AuInSn4 in I-4m2
functional: WC
density of states within about 0.2 eV of the Fermi level: 0.554 states/eV per atom

monoclinic hafnium zirconium oxide (Hf2ZrO) in Cc, no. 9, -0.5% biaxial strain in the (001) plane
functional: HISS
calculated band gap: 0.0 eV

cubic molybdenum manganese telluride (MoMn3Te4) in P-43m, no. 215
functional: PBEsol
remark: doubtful
density of states within about 0.2 eV of the Fermi level: 0.995 states/eV per atom
spin polarisation near the Fermi level: 4.88 %
largest spin moment on one atom: 3.380 μB

hexagonal manganese selenide (MnSe) in P6_3/mmc, no. 194
functional: revTPSS
volume: 19 Å³/atom
experiment: MnSe (P63mc): volume = 24.70 Å³/atom (diffraction)

tetragonal Re-Fe-Pt-Ni compound Re4Fe2PtNi3 in P4mm, no. 99
functional: r2SCAN+SOC
density of states within about 0.2 eV of the Fermi level: 0.853 states/eV per atom
largest spin moment on one atom: 2.421 μB
largest orbital moment on one atom, in size: 0.122 μB

tetragonal ordered Si0.5Ge0.5 in I-4m2, no. 119
functional: AM05
density of states within about 0.2 eV of the Fermi level: 0.353 states/eV per atom
mean Fermi velocity: 13.36 10⁵ m/s

Hf2N2Se in P63/mmc, +0.8% biaxial strain in the (0001) plane
functional: r²SCAN
electron effective mass: 0.43 m_e

rhombohedral silver zirconium chloride (Ag2ZrCl6) in R-3, no. 148
functional: LDA
lowest optical phonon at the zone centre (negative if imaginary): 46.57 cm⁻¹

trigonal AlIn3NAs3 in P3m1, no. 156, on the lattice of Ga3AlNAs3
functional: LDA
density of states within about 0.2 eV of the Fermi level: 0.086 states/eV per atom

NiRuF6 in P312, -3% uniaxial strain along [1-100], other dimensions held
functional: HSE06
magnetic moment: 0.5 μB/atom

tetragonal Ir-Ga-Al compound IrGa4Al in I4/mcm, no. 140, -2.4% biaxial strain in the (001) plane
functional: PET-MAD-S 1.6 (machine-learned potential)
volume: 16 Å³/atom

rhombohedral WLiNa2O3Cl3 in R3, no. 146
functional: PBEsol
electron effective mass: 2.68 m_e